As measured, Mn3V2O8 (Cmce) has a volume of 11.99 Å³/atom (diffraction).
Task: estimate the PBE+U result for Mn3V2O8 [Cmce].
Answer: volume 12 Å³ per atom

Experiment gives Ni3Fe (Cu3Au type, Pm-3m) a saturation moment per atom of 1.2 μB (ordered, approximate).
Q: What does revTPSS give for Ni3Fe [R-3m]?
A: The net moment is 1.1 μB per atom.

Q: What does GFN1-xTB (tight binding) give for fluorite-type cobalt disilicide (remark: without LO-TO splitting)?
A: The top optical phonon is 336 cm⁻¹.

When RbH (Fm-3m) is measured, the band gap is 4.91 eV (powder, optical transmission).
Q: What does HSE03 give for rock-salt RbH [Fm-3m]?
A: The theoretical band gap is 3.6 eV.

As measured, Al0.5In0.5N (alloy, wurtzite, P63mc) has an optical gap of 2.56 eV (film, sputtered on sapphire, degenerate n-type 10^20-10^21 cm-3, Burstein-Moss shifted).
Q: What does HSE03 give for InAlN2 [No. 31]?
A: The theoretical smallest direct gap is 1.846 eV.

Q: What does PBEsol give for HfZr3N4 [No. 12] (uniaxially strained by +0.8% along [010])?
A: The volume is 12 Å³ per atom.

When unstrained CaMg2Bi2 (P-3m1) is measured, the volume is 29.57 Å³/atom (173 K, diffraction).
Q: What does PET-MAD-S 1.6 (machine-learned potential) give for CaMg2Bi2 [No. 164] (uniaxially strained by -1.5% along [0001])?
A: The volume is 30 Å³ per atom.

Task: estimate the r²SCAN+D3(BJ) result for NbBr4 (niobium tetrabromide) [No. 12] (biaxially strained by +1.5% in the (100) plane).
Answer: energy relative to the unstrained cell 1.665 meV/atom and mean in-plane stress, positive in tension 0.664 GPa

Task: estimate the PET-OMat-S+D3(BJ) (machine-learned potential) result for PbHgI4 [P3m1].
Answer: elastic constant C11 20.53 GPa, elastic constant C12 20.24 GPa, elastic constant C13 8.75 GPa, elastic constant C33 20.21 GPa and elastic constant C44 2.47 GPa

As measured, WSSe (P3m1) has an optical gap of 1.9 eV (film, 1 layer, 0 K, photoluminescence).
Q: What does HSE06@PBE give for WSSe [No. 187] (pressurized to 1.5 GPa)?
A: The theoretical band gap is 0.9 eV.

Q: What does PBE give for V12AlSn3 [Pmmm] (+1.5% biaxial strain in the (100) plane)?
A: The volume is 15 Å³ per atom.

Task: estimate the MACE-MPA-0 (machine-learned potential) result for PdAuBi4Sb4 [C222].
Answer: shear modulus (Hill average) 8.74 GPa, Young's modulus (Hill average) 24.95 GPa, Poisson's ratio (Hill average) 0.427, longitudinal speed of sound in a polycrystal 2.674 km/s, transverse speed of sound in a polycrystal 0.956 km/s and elastic Debye temperature 106.2 K

Task: estimate the PBE result for CaMgNH [No. 109] (biaxially strained by +0.75% in the (100) plane).
Answer: lattice constant c 10.20 Å, density 2.398 g/cm³, mean distance to the nearest neighbour 2.224 Å, shortest distance from Ca to its first shell of neighbours 2.315 Å, longest distance from Ca to its first shell of neighbours 2.705 Å and strain normal to the (100) plane -0.334 %

Task: estimate the PBE result for Al6ScInN8 [No. 166] (biaxially strained by -1% in the (0001) plane).
Answer: strain normal to the (0001) plane 0.257 %

Q: What does WC give for SiGa [I-4m2]?
A: The volume is 17 Å³ per atom.

Q: What does PBEsol give for Cs2Sn2Cl3Br3 [No. 25] (biaxially strained by -2.4% in the (001) plane)?
A: The energy relative to the unstrained cell is 5.359 meV/atom and the mean in-plane stress, positive in tension is -0.996 GPa.

As measured, In2O3 (R-3c) has a volume of 12.61 Å³/atom (diffraction).
Q: What does SevenNet-l3i5 (machine-learned potential) give for In2O3 (indium oxide) [No. 60]?
A: The volume is 13 Å³ per atom.

Task: estimate the SevenNet-l3i5+D3(BJ) (machine-learned potential) result for SnPt2S6 [P-31m].
Answer: shear modulus (Hill average) 20.51 GPa, Young's modulus (Hill average) 52.85 GPa, elastic constant C11 127.2 GPa, elastic constant C12 45.80 GPa, elastic constant C13 22.18 GPa and elastic constant C33 32.97 GPa

Task: estimate the PBE result for Ba-122 (Ba122) (biaxially strained by -0.5% in the (001) plane) (remark: doubtful).
Answer: strain normal to the (001) plane 0.642 %

Q: What does PBEsol give for HfZr2Se6 [No. 139]?
A: The energy of formation is -1.0 eV per atom.

Task: estimate the WC result for InGaN2 [No. 166].
Answer: mean electron mass 0.29 electron masses

Q: What does r2SCAN give for SnReS4 [No. 10]?
A: The density of states within about 0.2 eV of the Fermi level is 0.624 states/eV per atom.

Q: What does PBE give for ScGeSbTe4 [No. 119] (biaxially strained by -1.5% in the (001) plane)?
A: The mean in-plane stress, positive in tension is -2.176 GPa.

Task: estimate the PBEsol result for Al4O5 [No. 63].
Answer: longest distance from Al to its first shell of neighbours 1.956 Å

Q: What does r2SCAN give for InBTeF4 [F-43m]?
A: The volume is 15 Å³ per atom.

Task: estimate the PBE result for Cu2Cd5 [No. 194].
Answer: volume 19 Å³ per atom

Q: What does PBE give for pyrochlore yttrium pyrogermanate?
A: The hole mass (harmonic mean over directions) is 1.649 m_e.

Q: What does GW (G0W0@PBE) give for perovskite potassium magnesium fluoride?
A: The theoretical smallest direct gap is 11.83 eV.

Q: What does PBE+U give for La3MnO6 [No. 36]?
A: The lattice constant a is 9.562 Å, the lattice constant b is 11.79 Å and the lattice constant c is 5.748 Å.

Task: estimate the PW91+SOC result for a two-dimensional crystal of Zn2PBr.
Answer: theoretical band gap 0.3 eV

Q: What does PET-OMat-S (machine-learned potential) give for YScAl2O6 [P-3m1]?
A: The volume is 11 Å³ per atom.

Task: estimate the PBEsol result for Au2Nb3S6Te [No. 189] (remark: doubtful).
Answer: mean distance to the nearest neighbour 2.427 Å and mean distance from the Au site to its 2 nearest neighbours 2.403 Å